First-principles data

r2SCAN gives KLi2O3PS (Cm) a cell volume per atom of 14.2 Å3/atom.

MACE-MPA-0 (machine-learned potential) gives Cd2Hg3STe4 (Cm) an E_form of -0.30 eV atom⁻¹.

LDA predicts that Au2C2N2OS (Pm) (+3% biaxial strain in the (001) plane, other dimensions held) has a calculated VBM–CBM gap of 1.82 eV.

MACE-MPA-0 (machine-learned potential) predicts that AsPZn (I212121) has a G_VRH of 25.33 GPa, an E_VRH of 63.76 GPa, a νH of 0.258, a longitudinal acoustic velocity (polycrystalline average) of 4.152 km/s, an aggregate shear-wave velocity VS of 2.370 km/s and a θD from elastic constants of 284.1 K.

HSE06 predicts that Y3C (R-3c) (on the lattice of Y3O) has a calculated VBM–CBM gap of 0.00 eV.

r2SCAN+D3(BJ) gives GaMg2N4P (Pmn21) a static εr of 8.5.

LDA gives AsISe (P21/m) a calculated direct gap Eg,dir of 1.173 eV.

vdW-DF-C09 predicts that Cl2Cs2K2O (I4/mmm) has a C11 of 51.20 GPa, a C12 of 11.64 GPa, a C13 of 8.72 GPa, a C33 of 43.21 GPa and a C44 of -1.82 GPa.

MACE-MPA-0 (machine-learned potential) predicts that Ga2InNi3Ti3 (Amm2) has a B0 of 132 GPa.

HSE06 predicts that RuRh4Al5 (P4/m) has a DOS near EF (about ±0.2 eV) of 0.123 states/eV per atom.

PBEsol gives Cd3Mg2Se3Te3Zn (Cm) (remark: without LO-TO splitting) a maximum zone-center phonon frequency (no LO-TO splitting) of 238 1/cm.

HSE06 predicts that CsGdS2 (P63/mmc) has a calculated VBM–CBM gap of 2.91 eV.

r2SCAN gives Al3As2P (P3m1) (+1% uniaxial strain along [1-100]) an average transverse strain of -0.240 %.

PBEsol gives Co2Ga3Nb3 (P-62m) a cell volume per atom of 14.8 Å3/atom.

PET-OMat-S (machine-learned potential) predicts that Ta3Tl (P4/mmm) (at 1.5 GPa) has a frequency of the lowest Γ-point optical mode (negative values denote imaginary frequencies) of 107.8 1/cm.

MVS predicts that Rb3TaTeSePo2 (Cm) has a conduction-band effective mass of 1.02 m_0.

PBEsol+DMFT gives AlMoPt6 (P4/mmm) a largest paramagnetic-state d-shell local moment at long times of 0.424 μ_B, a maximum equal-time d-shell moment of 1.840 μ_B and an effective mass enhancement of 1.143.

HSE06 gives Cl6Cs2Zr (P-3m1) (+1.5% uniaxial strain along [1-100]) a calculated direct gap Eg,dir of 5.063 eV, a strain energy per atom of 0.412 meV per atom and a σ_uniaxial (tensile > 0) of 0.262 GPa. Measurements on Cl6Cs2Zr (Fm-3m) find an optical gap of 4.77 eV (nanostructure, UV-visible absorption onset).

rVV10 gives INa2O6Sc (R-3) a conduction-band effective mass of 0.79 m_0.

SG4 predicts that AgAuPdY (F222) has a calculated VBM–CBM gap of 0.00 eV.

r2SCAN gives CdCu2Mg3 (P4/mmm) a phonon-limited basal-plane resistivity at room temperature of 4.704 uOhm cm, a ρph(300 K) along c of 5.001 uOhm cm, an electron-phonon coupling constant λ of 0.286 and an electronic mean free path ℓ at room temperature of 20.66 nm.

HISS predicts that Au (Fm-3m) (+1.5% uniaxial strain along [001]) has a calculated VBM–CBM gap of 0.00 eV. Experimentally, unstrained Au (Fm-3m) has a band gap of 0 eV (a metal, no gap).

PET-OMat-S+D3(BJ) (machine-learned potential) predicts that AlO4W (C2/m) (+1% biaxial strain in the (010) plane, other dimensions held) (remark: doubtful) has a frequency of the lowest Γ-point optical mode (negative values denote imaginary frequencies) of 129.0 1/cm.

r2SCAN+SOC predicts that Cu2Ru3W (P4/mmm) has a DOS near EF (about ±0.2 eV) of 1.311 states/eV per atom.

r2SCAN gives MgSe3Te2Zn4 (Cm) an E_form of -0.83 eV atom⁻¹.

PET-MAD-S 1.6 (machine-learned potential) gives AuPdS4V2 (P-3m1) a G_VRH of 50.14 GPa, an E_VRH of 131.4 GPa, a C11 of 174.6 GPa, a C12 of 54.61 GPa, a C13 of 60.38 GPa and a C33 of 410.3 GPa.

TASK predicts that BiLuO3 (R-3) (at 4 GPa) has a calculated direct gap Eg,dir of 3.715 eV.

PBEsol+DMFT predicts that NbO (Pm-3m) (-0.5% uniaxial strain along [111]) has a largest paramagnetic-state d-shell local moment at long times of 0.122 μ_B, a maximum equal-time d-shell moment of 1.582 μ_B and an effective mass enhancement of 1.131.

PBEsol gives Ag2Au2O4PbSn (C2) (+1% biaxial strain in the (001) plane) a calculated direct gap Eg,dir of 0.698 eV.

AM05 predicts that Cd2Zn2SeTe3 (Cm) has a conduction-band effective mass of 0.07 m_0.

rVV10 gives CrF6GeIn (P3) (+1.5% uniaxial strain along [11-20]) a frequency of the lowest Γ-point optical mode (negative values denote imaginary frequencies) of 50.51 1/cm.

revTPSS gives B2 RuSc (Pm-3m) a cell volume per atom of 16.1 Å3/atom. As measured, it has a volume of 16.43 Å³/atom (diffraction).